Computed values

Within DFT (PBEsol), Sr2PbTi3O9 (space group P4/mmm, #123) (4 GPa) is found to have a calculated band gap of 1.85 eV.
Within rigid-ion Morse (force field), brookite TiO2 (space group Pbca) (-1.5% biaxial strain in the (100) plane) is found to have an energy relative to the unstrained cell of 5.847 meV/atom and a mean in-plane stress, positive in tension of -5.899 GPa.
Within DFT (PBE), MgCd2Te3 (space group I-4m2, #119) is found to have a volume of 35.6 Å³/atom.
Within DFT (PBE), Cd5Zn3S7Se (space group R3m, #160) is found to have a volume of 24.3 Å³/atom.
Within DFT (PBEsol), a sheet of TiZr2S6 (+1.2% uniaxial strain in its plane, at right angles to a shortest lattice vector) is found to have an electron affinity of 5.61 eV.
Pb2TaSnO6 (space group P4/mmm) was studied in SevenNet-l3i5 (machine-learned potential), where its volume equals 14.3 Å³/atom.
AlBiO4 (space group P-42_1m, #113) was studied in SevenNet-0 (machine-learned potential), where its volume equals 11.9 Å³/atom.
Within DFT (PBE), In6Al2N7P (space group Cm, #8) is found to have a density of 5.757 g/cm³, a mean distance to the nearest neighbour of 2.096 Å, a lattice constant a of 24.11 Å, a lattice constant b of 3.518 Å, a lattice constant c of 6.131 Å and a β of the conventional cell of 104.7 °.
ordered Mg0.5Zn0.5O (space group P3m1, #156) ((11-20)-plane biaxial strain: +2%) was studied in DFT (PBEsol) (remark: without LO-TO splitting), where its top optical phonon equals 523 cm-1.
H2O (space group P42nm) (+3.6% uniaxial strain along [001]) was studied in SevenNet-l3i5+D3(BJ) (machine-learned potential), where its volume equals 6.2 Å³/atom. Experimentally, unstrained H2O (R-3) has a volume of 8.45 Å³/atom (diffraction).
Within DFT (PBE), CdSnO3 (space group Cm) is found to have a lattice constant a of 13.56 Å, a lattice constant b of 3.272 Å, a lattice constant c of 6.776 Å, a density of 6.976 g/cm³, a mean distance to the nearest neighbour of 2.119 Å and a β of the conventional cell of 117.9 °. In the lab, CdSnO3 (perovskite type, Pnma) shows a density of 7.615 g/cm³ (X-ray cell volume).
Within DFT-LDA, Co7Ni (space group Pmm2) is found to have a density of states within about 0.2 eV of the Fermi level of 0.857 states/eV per atom, a spin polarisation near the Fermi level of -59.27 % and a largest spin moment on one atom of 1.617 μB.
TiNbO4 (space group Cmmm, #65) ((001)-plane biaxial strain: +1%) was studied in SevenNet-0 (machine-learned potential), where its energy relative to the unstrained cell equals 2.252 meV/atom and its mean in-plane stress, positive in tension equals 3.153 GPa.
PdNi3GeSi3 (space group Pm, #6) (uniaxial strain ε = -2% along [010]) was studied in r2SCAN+rVV10, where its calculated band gap equals 0.00 eV.
Within GFN1-xTB (tight binding), GeSi5 (space group C2/m, #12) is found to have a volume of 22.3 Å³/atom.
Within DFT-LDA, K2O (space group Fm-3m) is found to have a shear modulus (Hill average) of 16.39 GPa, a Young's modulus (Hill average) of 43.03 GPa, an elastic constant C11 of 75.22 GPa, an elastic constant C12 of 19.72 GPa and an elastic constant C44 of 11.36 GPa.
MgCdSn2O4 (space group Pm, #6) (4 GPa) was studied in HSE06@PBE, where its calculated band gap equals 1.01 eV.
TeMoO6 (space group I4/m, #87) was studied in SevenNet-l3i5 (machine-learned potential), where its highest zone-centre vibration of the computed cell equals 899.3 cm⁻¹.
rhombohedral bismuth ferrite (space group R3c, #161) was studied in DFT-LDA, where its largest spin moment on one atom equals 3.808 μB. As measured, it has an ordered moment of 3.9 μB (for Fe, give or take 0.2, including the spin that spreads onto neighbouring oxygen, at 5 K, by inelastic neutron scattering, on a single crystal).
Within PET-OMAD-S (machine-learned potential), hafnium diselenide (space group Pa-3, #205) (2 GPa) (remark: doubtful: it includes the strain energy of another functional's geometry) is found to have an enthalpy relative to the octahedral (1T) structure of 280.9 meV/atom.
Within PBE+U, CoNi3Ge2O8 (space group Pmc2_1, #26) is found to have a largest spin moment on one atom of 2.730 μB.
wurtzite aluminum nitride (uniaxial strain ε = -3% along [11-20]) was studied in MEAM (force field), where its volume equals 10.3 Å³/atom. As measured, unstrained AlN (P63mc) has a volume of 10.43 Å³/atom (diffraction).
RuCoB2 (space group I-4m2) was studied in PET-OMat-S (machine-learned potential), where its energy of formation equals -0.24 eV/atom.
Within DFT (PBE), B3As2Sb (space group Imm2, #44) (Cm ordering) is found to have an energy relative to the Imm2 order of 0.001 meV/atom.